Simulation summary

Formula & Symmetry & System & experiment & Functional & Remark & EA [eV] \\
\hline
BiSbSeTe2 & R3m & two-dimensional crystal, N = 3 layers & - & PBE+D3(BJ) & doubtful & 4.62 \\
ZrPtS2Se2 & - & two-dimensional crystal & - & HSEsol & doubtful & 4.74 \\
MgF2 & Pa-3 & (001) surface, 9.9 Å film & - & DFT (r2SCAN) & - & 2.08 \\
BaGeF6(11-20) surface & R-3m & film 3.7 angstroms in thickness & - & DFT-PBE & - & 2.90 \\
In4AlAs2Sb3(010) surface & Cm & film 8.9 angstroms in thickness & - & PBE+D3(BJ) & - & 3.67 \\
wurtzite BeO & P63mc & (11-20) surface, 8.1 Å film & BeO (P63mc): electron affinity 1.5 eV & DFT-PBEsol & - & 1.32 \\
beta-SnTe(001) surface & - & film 15.7 angstroms in thickness & SnTe (cubic, Fm-3m): electron affinity 4.5 eV (298 K) & hybrid DFT (HSE06) & - & 3.67 \\
GaAl4As5 (gallium aluminum arsenide) & Cm & (010) slab, film 4.0 angstroms in thickness & - & HSE06@PBE & - & 3.43 \\
Hf2TiSnS8 (hafnium titanium tin sulfide) & P2/m & two-dimensional crystal, N = 2 layers & - & hybrid DFT (HSE06) & - & 5.66 \\
BiSb3Se3Te3 & - & two-dimensional crystal & - & PBEsol+D3(BJ) & doubtful & 4.25 \\
GaAlAs2 (gallium aluminum arsenide) & Cm & (010) slab, film 8.0 angstroms in thickness & - & DFT-PBEsol & - & 4.21 \\
Si-III(110) surface & - & H-capped slab of thickness 7.0 Å & - & WC & - & 3.57 \\
1T-SnSe2 & P-3m1 & two-dimensional crystal, N = 3 layers & SnSe2 (P-3m1): electron affinity 5.18 eV (n-type) & HSEsol & - & 5.27 \\
Ni2Cl3Br & C2/m & sheet, 1 layer & - & DFT (LDA) & - & 5.59 \\
SnBiSbTe4 & R3m & two-dimensional crystal, 1-layer slab & - & PBE0 & doubtful & 4.08 \\
beta-Ga2O3(100) surface & C2/m & film 6.0 angstroms in thickness & electron affinity 4 eV (single crystal, (100) face, photoemission spectroscopy) & PBEsol+D3(BJ) & - & 4.91 \\
pyrite-type OsS2 & Pa-3 & (001) surface, 11.3 Å film & - & DFT-PBE & - & 4.56 \\
rock-salt BaO(110) surface & Fm-3m & film 9.9 angstroms in thickness & BaO (Fm-3m): electron affinity 1.3 eV & HSE06@PBE & - & 1.13 \\
wurtzite AlN & P63mc & (10-10) surface, 13.5 Å film & AlN (wurtzite, P63mc): electron affinity 1.9 eV (298 K) & rSCAN & - & 2.79 \\
AlYO3 (aluminum yttrium oxide) & P3m1 & (11-20) slab, film 9.9 angstroms in thickness & - & DFT-PBE & - & 2.50 \\
matlockite-type SrFBr & P4/nmm & (100) surface, 8.4 Å film & - & DFT-PBE & - & 1.69 \\
BaCd2P2 (barium cadmium phosphide) & P-3m1 & (11-20) slab, film 4.5 angstroms in thickness & - & DFT-PBEsol & - & 2.93 \\
NaBiS2 & R-3m & (11-20) surface, 12.0 Å film & - & DFT-PBEsol & - & 3.23 \\
Si3H & - & sheet, with Cl for the outermost H & - & DFT-PBEsol & - & 4.86 \\
rutile TiO2(110) surface & - & film 6.5 angstroms in thickness & TiO2 (rutile, P42/mnm): electron affinity 3.9 eV (approximate) & r2SCANh & - & 4.69 \\
InAlSb2 (indium aluminum antimonide) & P3m1 & (11-20) slab, film 8.9 angstroms in thickness & - & optB88-vdW & - & 3.94 \\
monoclinic HfO2 & P21/c & (001) surface, 10.5 Å film & HfO2 (phase not stated): electron affinity 2.7 eV & DFT-PBE & - & 2.89 \\
Ge2Si3(001) surface & C2/m & H-capped slab of thickness 5.3 Å & - & DFT (LDA) & - & 3.08 \\
SnO (tin oxide) & Pmn21 & two-dimensional crystal, 1-layer slab & SnO (P4/nmm): electron affinity 3.8 eV (printed film about 4 nm thick, UPS) & PBE+D3 & - & 2.82 \\
ZnSnO3 (zinc tin oxide) & C2/m & (001) slab, film 18.0 angstroms in thickness & - & optB88-vdW & - & 6.55 \\
WSeTe & P63mc & two-dimensional crystal, N = 2 layers & - & DFT (r2SCAN) & doubtful & 3.33 \\
rock-salt SnSe(001) surface & Fm-3m & film 12.0 angstroms in thickness & SnSe (orthorhombic (GeS-type, Pnma)): electron affinity 4.03 eV ((100) face, photoemission plus optical absorption) & DFT (r2SCAN) & - & 3.42 \\